## hexagonal TiGe [P63/mmc, No. 194]
PET-OMat-S (machine-learned potential) results
volume: 21.8 Å^3/atom

## HfZrO4 [P21/m]
DFT-PBEsol results
volume: 10.9 Å^3/atom

## L10 PtMn
DFT-PBE results
volume: 15.1 Å^3/atom
lab value: volume = 14.66 Å³/atom (diffraction)

## orthorhombic AlGa2N3 [Fmm2, No. 42]
rVV10 results
volume: 14.0 Å^3/atom

## cubic BaSrTiSnO6 [F-43m, No. 216]
rigid-ion Morse (force field) results
volume: 13.1 Å^3/atom

## orthorhombic Nb3CN2 [Immm, No. 71]
DFT-PBE results
volume: 11.0 Å^3/atom

## tetragonal AgCuIn2S4 [I-4, No. 82]
DFT-PBEsol results
volume: 22.2 Å^3/atom

## Sb2Se2Te [R-3m]
r2SCAN+D4 results
volume: 29.0 Å^3/atom
lab value: Sb2Se2Te (R3m): volume = 28.79 Å³/atom (diffraction)

## KCuNb2O6 [R32]
DFT-PBE results
volume: 12.2 Å^3/atom

## orthorhombic ZrTi2N3 [Immm, No. 71]
DFT-PBEsol results
volume: 10.2 Å^3/atom

## B2 NiAl
DFT (LDA) results
volume: 11.2 Å^3/atom
lab value: volume = 11.96 Å³/atom (diffraction)

## tetragonal VSb2 [I4/mcm, No. 140]
DFT-PBEsol results
volume: 19.5 Å^3/atom
lab value: volume = 20.18 Å³/atom (293 K, diffraction)

## rhombohedral GaAlN2 [R-3m, No. 166]
DFT-PBE results
volume: 9.1 Å^3/atom

## monoclinic MgHgZn4O6 [Cm, No. 8]
DFT-PBEsol results
volume: 12.7 Å^3/atom

## cubic NbN [Fm-3m, No. 225]
DFT-r2SCAN results
volume: 10.7 Å^3/atom
lab value: volume = 10.50 Å³/atom (diffraction)

## YSc [P-6m2]
PET-OMat-S (machine-learned potential) results
volume: 28.7 Å^3/atom